Simulation summary

crystal	space group	system	theory	remark	result	measured
trigonal Mg₃HgSTe₃	P3m1, No. 156	-	DFT-PBE	-	formation energy -0.78 eV/atom	-
orthorhombic SnHfSi₂O₈	Pmmm, No. 47	-	MACE-MPA-0 (machine-learned potential)	-	formation energy -2.53 eV/atom	-
LuTaO4	Imm2	-	DFT-r2SCAN	-	volume 12.9 Å³/atom	LuTaO4 (P2/c): volume 11.92 Å³/atom (diffraction)
B2 IrAl	Pm-3m	-	DFT-PBE	-	shear modulus (Hill average) 89.37 GPa; Young's modulus (Hill average) 237.5 GPa; elastic constant C11 302.2 GPa; elastic constant C12 195.3 GPa; elastic constant C44 126.1 GPa	-
SrHgPBr	Pmm2	-2% uniaxial strain along [001]	PET-OMAD-S+D3(BJ) (machine-learned potential)	without LO-TO splitting	highest zone-center phonon 340 cm-1	-
orthorhombic Mn₂CoNi	Pmmm, No. 47	+2% equibiaxial strain in (001), other strain components zero	DFT (LDA)	-	density of states within about 0.4 eV of the Fermi level 1.366 states/eV per atom; largest spin moment on one atom 2.151 μB	-
tetragonal Sr₂HfTiO₆	P4/mmm, No. 123	biaxial ε_∥ = -1%, (100) plane	DFT-PBEsol	-	volume 12.6 Å³/atom	-
rhombohedral Ga₃Al₂P₅	R3m, No. 160	-	DFT-PBE	-	density 3.329 g/cm³; mean distance to the nearest neighbour 2.382 Å; lattice constant a 3.893 Å; lattice constant c 47.66 Å; mean distance from the P site to its 4 nearest neighbours 2.384 Å	-
IrPdNi2Si2Ge2	Pm	-1.5% biaxial strain in the (001) plane	DFT-PBEsol	-	theoretical band gap 0.00 eV	-
rhombohedral MgB₂HfO₆	R3̄, No. 148	-	DFT-PBE	-	hole mass (harmonic mean over directions) 2.031 m_e	-
cubic CsGeI₃	Pm3̄m, No. 221	-	DFT-PBEsol	-	volume 39.7 Å³/atom	CsGeI3 (R3m): volume 42.79 Å³/atom (293 K, diffraction)
tetragonal InBN₂	P4̄m2, No. 115	-	revPBE	-	elastic constant C13 129.9 GPa; elastic constant C33 378.3 GPa; elastic constant C44 104.7 GPa; Poisson's ratio (Hill average) 0.270; longitudinal speed of sound in a polycrystal 7.351 km/s; transverse speed of sound in a polycrystal 4.126 km/s	-
tetragonal LaMgGe	I4₁md, No. 109	-	DFT-r2SCAN	-	theoretical band gap 0.00 eV	-
orthorhombic HgGa₂S₄	Aem2, No. 39	-	PW91	doubtful: it includes the strain energy of another functional's geometry	formation energy -0.54 eV/atom	-
trigonal Be₂PI	P3m1, No. 156	-	PBE+D3(BJ)	-	bulk modulus 41 GPa	-
MgCd2ZnO4	P3m1	-4.5% biaxial strain in the (0001) plane, other dimensions held	DFT-PBEsol	-	energy relative to the unstrained cell 44.87 meV/atom; mean in-plane stress, positive in tension -12.20 GPa	-